| Compound | Symmetry | System | Method | Remark | Result | lab value |
|---|---|---|---|---|---|---|
| SrCd2S3 | Cmmm | - | PBEsol | - | lattice parameter a 5.172 angstrom; length of lattice vector b 14.88 angstrom; c lattice constant 3.933 angstrom; density ρ 4.483 g/cm³; average nearest-neighbour interatomic distance 2.615 angstrom | - |
| FeCu2PtNi4 | P4mm | - | PBE | - | density ρ 10.65 g/cm³; average nearest-neighbour interatomic distance 2.513 angstrom; lattice parameter a 3.624 angstrom; c lattice constant 7.276 angstrom; average of the 12 shortest interatomic distances from the Cu site 2.591 angstrom | - |
| YSc2N3 | P-3m1 | +1% axial strain in the [0001] direction | PET-OMat-S+D3(BJ) (machine-learned potential) | - | cell volume per atom 12.3 Å³/atom | - |
| Sr4ZrTi3O12 | Pmmm | - | PBEsol | - | lattice parameter a 3.976 angstrom; length of lattice vector b 5.585 angstrom; c lattice constant 11.18 angstrom; density ρ 5.201 g/cm³; average nearest-neighbour interatomic distance 2.103 angstrom; shortest Ti nearest-neighbour distance 1.924 angstrom | - |
| Mg3Zr2O7 | Cmc2_1 | - | HSEsol | - | calculated smallest valence-to-conduction band gap at the same k-point 6.035 eV | - |
| InGaN2 | P3m1 | at a pressure of 8 GPa | PBE | - | softest optical mode frequency at q = 0 (negative if unstable) 101.3 cm-1 | - |
| Sn5SeTe4 | R-3m | (0001)-plane biaxial strain: -0.5% | MACE-MPA-0 (machine-learned potential) | - | strain energy 0.256 meV per atom; average of the two in-plane principal stresses (tension taken as positive) -0.258 GPa | - |
| iron(II) oxide (FeO) | F-43m | at the lattice parameters of FeN | LDA | doubtful | DOS spin polarization near EF 20.71 % | - |
| Mg2STe | R3m | - | PET-OMAD-S (machine-learned potential) | - | compression modulus 42 GPa | - |
| InGaSSe | - | two-dimensional (2D) nanosheet, -0.5% in-plane biaxial strain | LDA | doubtful | CBM depth below vacuum 4.43 eV | - |
| Li4H4SeSO10 | P1 | +0.5% axial strain in the [100] direction | PBEsol | - | cell volume per atom 10.7 Å³/atom | - |
| SnSiO4 | Pmn21 | +1.5% biaxial strain in the (100) plane | PET-MAD-S 1.6 (machine-learned potential) | - | cell volume per atom 10.1 Å³/atom | - |
| TiNbO4 | I-4m2 | +1.6% uniaxial strain along [110] | PBEsol | - | average DOS within approximately ±0.2 eV of the Fermi level 0.627 states/eV per atom; DOS spin polarization near EF 48.08 %; maximum local spin moment 0.336 μB; strain energy 1.252 meV per atom; uniaxial stress σ (positive in tension) 2.132 GPa | - |
| CdHgS2 | P3m1 | - | PBE | without LO-TO splitting | highest-frequency Γ mode without LO–TO splitting 275 cm-1 | - |
| Ca2Fe2GeO7 | P-42_1m | - | PBE+U | - | formation energy from the elements -2.38 eV/atom | - |
| CdZnSe2 | P3m1 | - | r2SCAN | - | effective mass of electrons 0.11 m_0 | - |
| titanium dioxide (TiO2) | P3_121 | at the lattice parameters of SnO2 | PBEsol0 | - | calculated band gap 5.99 eV | unstrained TiO2 (anatase, I41/amd): band gap = 3.2 eV |
| rhombohedral lithium niobate | R3c | initial symmetry: Cc (No. 9) | PBEsol | - | calculated smallest valence-to-conduction band gap at the same k-point 3.499 eV | smallest direct gap = 4.0 eV (single crystal, 298 K, direct transition) |
| Sr2OSe | R-3m | - | PBE | - | density ρ 4.709 g/cm³; average nearest-neighbour interatomic distance 2.809 angstrom; lattice parameter a 4.036 angstrom; c lattice constant 20.26 angstrom; average of the 6 shortest interatomic distances from the Se site 3.039 angstrom | - |
| fluorite-type cobalt disilicide | Fm-3m | +1.5% axial strain in the [110] direction | GFN1-xTB (tight binding) | without LO-TO splitting | highest-frequency Γ mode without LO–TO splitting 337 cm-1 | - |
| NbWSe4 | P-6m2 | -3% axial strain in the [1-100] direction | r2SCAN+rVV10 | - | average DOS within approximately ±0.2 eV of the Fermi level 0.437 states/eV per atom; strain energy 9.885 meV per atom; uniaxial stress σ (positive in tension) -4.920 GPa | - |
| Ba2PbTiO6 | Fm-3m | - | PBE | - | directionally averaged hole effective mass (harmonic mean) 1.151 m_0 | - |
| hexagonal close-packed niobium | - | - | LDA | - | average DOS within approximately ±0.2 eV of the Fermi level 1.323 states/eV per atom | - |
| PZT 50/50 (Pb2ZrTiO6) | P4/mmm | at a pressure of 4.5 GPa | PET-OMAD-S (machine-learned potential) | - | cell volume per atom 12.8 Å³/atom | - |
| Mo2S3Se | P2_1/m | - | GLLB-SC | - | calculated smallest valence-to-conduction band gap at the same k-point 1.795 eV | - |
| zinc-blende AlP | F-43m | -0.8% uniaxial strain along [110] | PBEsol | - | density ρ 2.364 g/cm³; average nearest-neighbour interatomic distance 2.362 angstrom; shortest Al nearest-neighbour distance 2.362 angstrom; longest Al–neighbour distance in the first coordination sphere 2.367 angstrom; average Poisson strain 0.210 % | unstrained AlP (zincblende, F-43m): density = 2.401 g/cm³ |
| Ge3SeTe2 | C2/m | - | PBEsol | doubtful: the gap is so narrow that the bands may be inverted | directionally averaged hole effective mass (harmonic mean) 0.025 m_0 | - |
| K2Mg5Sn3 | I4/mmm | - | PBEsol | - | cell volume per atom 28.4 Å³/atom | - |
| Cu2O | Pn-3m | +3% uniaxial strain along [111] | HSE06+D3(BJ) | - | calculated smallest valence-to-conduction band gap at the same k-point 2.040 eV | unstrained Cu2O (Pn-3m): band gap = 2.0 eV (0 K) |
| InAl2As3 | I-4m2 | on the lattice of InAl2Sb3 | PBEsol | - | average nearest-neighbour interatomic distance 2.697 angstrom; average of the 4 shortest interatomic distances from the As site 2.722 angstrom | - |
| CaZrO2I2 | P4mm | at 2 GPa | PBE+D3(BJ) | doubtful | directionally averaged hole effective mass (harmonic mean) 0.690 m_0 | - |
| Hf2ZrSnSe8 | - | two-dimensional (2D) nanosheet | HSE06 | doubtful: the step to a band edge, which was taken from another method's bands, may not hold here | calculated band gap 0.00 eV | - |